Computed values

crystal, space group, system, expt., method, remark, result
HfNiSi, F-43m, -1.5% biaxial strain in the (001) plane, -, DFT-PBE, -, minimum optical phonon frequency ω_min at the Γ point (imaginary modes negative) 239.4 1/cm
tetragonal calcium titanium trioxide perovskite, -, -, "volume 11.76 Å³/atom (298 K, diffraction)", rigid-ion Morse (force field), -, V/N 11.3 Å³ per atom
Al2BiP, R-3m, "+2.4% biaxial strain in the (0001) plane, other dimensions held", -, DFT-PBE, -, DOS(EF) 0.426 states/eV per atom; mean Fermi velocity ⟨vF⟩ 9.347 10⁵ m/s
Ge4N4OS, Cm, -, -, vdW-DF-cx, -, mh* (harmonic average over directions) 2.101 m₀
Ca2SnTiO6, Pmm2, -, -, SevenNet-l3i5 (machine-learned potential), -, V/N 13.0 Å³ per atom
4H-germanium, P6_3/mmc, -2% biaxial strain in the (0001) plane, -, GFN1-xTB (tight binding), -, strain energy 9.020 meV/atom; direction-averaged in-plane stress σip (positive for tension) -3.030 GPa
O8PbSn3, Cmmm, -, -, revPBE, -, E_form -1.24 eV per atom
GeSi5, Imm2, at 2 GPa, -, Tersoff (force field), without LO-TO splitting, ω_max(Γ) 546 1/cm
Mg5S6Zn, C2/m, -, -, DFT-PBEsol, -, mean distance between the sulfur site and the 6 closest atoms 2.577 angstrom
F7K2Mn2Rb, I4/mmm, "+1.5% biaxial strain in the (001) plane, other dimensions held", -, DFT-r2SCAN, not the ground state, minimum optical phonon frequency ω_min at the Γ point (imaginary modes negative) 59.96 1/cm
ordered Cd0.5Hg0.5Te, P3m1, -, -, PW91, -, VRH shear modulus G 10.61 GPa; Hill Young's modulus EH 29.01 GPa; C11 53.22 GPa; C12 31.09 GPa; C13 25.11 GPa; C33 59.49 GPa
perovskite europium(II) titanate, Pm-3m, +1% uniaxial strain along [110], unstrained EuTiO3 (Pm-3m): volume 11.91 Å³/atom (diffraction), DFT-PBE, -, V/N 12.2 Å³ per atom
ordered Pt2Ge0.5Sn0.5, P-6m2, -, -, DFT-r2SCAN, -, density of states within about 0.2 eV of the Fermi energy 0.522 states/eV per atom
AsBrGa2, R3m, -0.5% biaxial strain in the (0001) plane, -, DFT (LDA), -, minimum optical phonon frequency ω_min at the Γ point (imaginary modes negative) 36.25 1/cm
Al2GaN6Sc3, Amm2, -2.4% biaxial strain in the (100) plane, -, DFT-r2SCAN, -, V/N 11.5 Å³ per atom
ordered Cd0.25Zn0.75O, Cm, "+2% uniaxial strain along [100], other dimensions held", -, RPBE, -, mh* (harmonic average over directions) 0.277 m₀
AlB5P6, P-6m2, -, -, r²SCAN+rVV10, doubtful: it includes the strain energy of another functional's geometry, E_form 0.26 eV per atom
ordered Hf0.5Ti0.5Ge, P2_1/m, on the lattice of HfTiSi2, -, PBEsol+D3(BJ), -, DOS(EF) 0.176 states/eV per atom
GaBSb2, P3m1, -, -, DFT-PBEsol, -, crystal density 5.883 g/cc; average nearest-neighbor distance ⟨dNN⟩ 2.380 angstrom; lattice constant a 3.969 angstrom; unit-cell edge length c 6.703 angstrom; mean distance between the gallium site and the 4 closest atoms 2.561 angstrom
ordered Hf0.75Zr0.25O2, P1, -, -, DFT-r2SCAN, -, lattice constant a 5.108 angstrom; unit-cell parameter b 5.177 angstrom; unit-cell edge length c 5.284 angstrom; crystal density 9.092 g/cc; average nearest-neighbor distance ⟨dNN⟩ 2.070 angstrom; shortest bond length from O to its first coordination sphere 2.032 angstrom
BaO6SrZr2, P4/mmm, "+1.6% uniaxial strain along [100], other dimensions held", -, DFT-PBEsol, -, "calculated direct gap Eg,dir 3.429 eV"
C5GeSn6, R3, -, -, PET-MAD-S 1.6 (machine-learned potential), -, C44 52.56 GPa; Poisson's ratio (Hill) 0.251; empirical-model Hv 9.858 GPa; isotropic aggregate VP 5.467 km/s; isotropic aggregate VS 3.153 km/s; Debye temperature from elastic wave velocities 399.1 K
AlGaSe3, C2/m, -1% biaxial strain in the (001) plane, -, DFT-PBE, -, lattice constant a 16.28 angstrom; unit-cell parameter b 3.819 angstrom; unit-cell edge length c 7.499 angstrom; crystal density 4.870 g/cc; average nearest-neighbor distance ⟨dNN⟩ 2.464 angstrom; shortest bond length from Al to its first coordination sphere 2.529 angstrom
BaNi10Zr, P6/mmm, +2% biaxial strain in the (0001) plane, -, DFT-PBE, -, density of states within about 0.4 eV of the Fermi energy 1.216 states/eV per atom; spin polarisation in the vicinity of the Fermi level -37.58 %; largest on-site spin moment 0.427 μB; strain energy 7.610 meV/atom; direction-averaged in-plane stress σip (positive for tension) 4.522 GPa
VN, P63/mmc, started as P63/mmc, -, DFT-r2SCAN, -, density of states within about 0.2 eV of the Fermi energy 0.376 states/eV per atom
Se4SnTi, Imma, -, -, DFT-r2SCAN, -, lattice constant a 7.267 angstrom; unit-cell parameter b 7.725 angstrom; unit-cell edge length c 10.80 angstrom; crystal density 5.285 g/cc; average nearest-neighbor distance ⟨dNN⟩ 2.606 angstrom
CoHgLa3Ni2, Cmcm, -, -, DFT-PBE, -, E_form -0.28 eV per atom
NbS5Ta, I4mm, -, -, DFT-r2SCAN, -, density of states within about 0.2 eV of the Fermi energy 0.411 states/eV per atom
cubic boron monoarsenide, F-43m, -, -, DFT-PBE, -, mh* (harmonic average over directions) 0.231 m₀
AlGaPSb, Pmm2, -, -, DFT-PBE, -, minimum optical phonon frequency ω_min at the Γ point (imaginary modes negative) 76.67 1/cm
AgGa2Ni, Amm2, -, -, DFT-PBE, -, E_form -0.05 eV per atom
Co6TaW, P-6m2, -, -, DFT-PBEsol, doubtful, V/N 11.3 Å³ per atom